1. HfZrS4 (space group C2/m), sheet, 2 layers: PBE+D3(BJ) cleavage energy 0.43 J/m2
2. HfTiN (010) (space group #65), 7.5 Å film: AM05 density of states within about 0.2 eV of the Fermi level 0.930 states/eV per atom
3. InAlN2 (space group P3m1), Si substituting for N (next to 3 Al and 1 In), under +1.6% of biaxial strain in the (0001) plane (on the ordered crystal's own axes), 12.5% Si: PBEsol lattice constant a 3.360 Å, lattice constant c 5.682 Å, mean distance from the doped site to its 4 nearest neighbours 2.348 Å, change in volume per atom 5.268 %
4. YCdInO$_4$ (space group #160), neutral oxygen self-interstitial (O$_{\mathrm{i}}$), 28-atom cell, from the pure elements: LDA defect formation energy 0.07 eV
5. FeCoB$_2$ (100) (space group #31), 9.0 Å film: PBE surface energy 3.00 J/m2
6. rutile HfO$_2$ (110), 6.9 Å film: r²SCAN+rVV10 ionization energy 7.82 eV
7. Ge$_3$Si$_{13}$ (space group #8), neutral hydrogen interstitial (H$_{\mathrm{i}}$), 32-atom cell: GFN1-xTB (tight binding) calculated widest gap near the Fermi level 0.312 eV, calculated gap between filled and empty levels 0.000 eV
8. M-YTaO$_4$ (space group #15): PBEsol volume 12.1 Å³/atom; vs expt.: YTaO4 (P2/c): volume 12.22 Å³/atom (diffraction)
9. 1T-TiSe$_2$: PBEsol (remark: doubtful: it includes the strain energy of another functional's geometry) energy of formation -1.14 eV/atom
10. HgZnTe$_2$ (11-20) (space group #160), 8.9 Å film: PBEsol electron affinity 4.00 eV
11. KNiPS4 (space group P42/mnm), neutral P vacancy, 28-atom cell: r²SCAN net spin moment of the cell 0.999 μB, largest spin moment on one atom 0.438 μB
12. Zr$_3$S$_4$Se$_2$ (space group #12), freestanding sheet, 1 layer: PBE0@PBE electron affinity 4.50 eV
13. PbCaTiRuO6 (space group I-4): LDA net moment 0.00 μB/atom
14. ZrNb3C4 (space group R-3m), (11-20) surface, 6.4 Å film: PET-OMAD-S (machine-learned potential) surface energy 3.32 J/m2
15. TiO$_2$, thin film exposing the (001) face, about 14 Å thick, with Se for the outermost O: HSE06 calculated band gap 2.64 eV
16. TiVSe$_2$Te$_2$ (space group #6): PBE+D3(BJ) mean spacing of the layers 6.202 Å